First-principles data

DFT-PBE run on trigonal GaBPSb [P3m1, trigonal], uniaxially strained by -3% along [0001] finished: volume per atom = 19.3 Å³/atom
DFT (r2SCAN) run on B2 cobalt aluminide, P = 5 GPa finished: volume per atom = 11.0 Å³/atom
DFT-PBEsol run on Y2C [R-3m] finished: volume per atom = 22.3 Å³/atom [experiment: volume = 22.71 Å³/atom (diffraction)]
DFT-PBEsol run on sphalerite-type cadmium selenide finished: volume per atom = 28.2 Å³/atom [experiment: CdSe (P63mc): volume = 28.05 Å³/atom (diffraction)]
DFT (r2SCAN) run on rock-salt NbC [Fm-3m], at 7.5 GPa finished: volume per atom = 11.0 Å³/atom [experiment: NbC (Fm-3m) at ambient pressure: volume = 11.16 Å³/atom (diffraction)]
RPBE run on rock-salt ZrN [Fm-3m] finished: volume per atom = 12.4 Å³/atom [experiment: volume = 11.99 Å³/atom (diffraction)]
DFT-PBE run on tetragonal GaBAs₂ [P4̄m2, tetragonal], uniaxially strained by -2.4% along [110] finished: volume per atom = 18.4 Å³/atom
DFT (r2SCAN) run on C15 CaIr₂ finished: volume per atom = 17.8 Å³/atom
PET-OMAD-S (machine-learned potential) run on A15 Ti₃Ir finished: volume per atom = 15.2 Å³/atom [experiment: volume = 15.64 Å³/atom (diffraction)]
RPBE run on NaCl-type scandium monosulfide, biaxially strained by +1% in the (111) plane finished: volume per atom = 18.5 Å³/atom [experiment: unstrained ScS (Fm-3m): volume = 17.23 Å³/atom (diffraction)]
RPBE run on trigonal TaNbN [P3m1, trigonal] finished: volume per atom = 13.8 Å³/atom
DFT-PBE run on K4HgP2 [R-3m] finished: volume per atom = 36.4 Å³/atom [experiment: volume = 35.78 Å³/atom (diffraction)]
DFT (r2SCAN) run on Mo2CSi [P-6m2] finished: volume per atom = 12.5 Å³/atom
DFT-PBE run on scheelite strontium tungstate [I4₁/a, tetragonal] finished: volume per atom = 15.1 Å³/atom
DFT (r2SCAN) run on SiGe [P-6m2] finished: volume per atom = 21.3 Å³/atom
DFT-PBEsol run on cubic In₃GaP₄ [P4̄3m, cubic] finished: volume per atom = 24.0 Å³/atom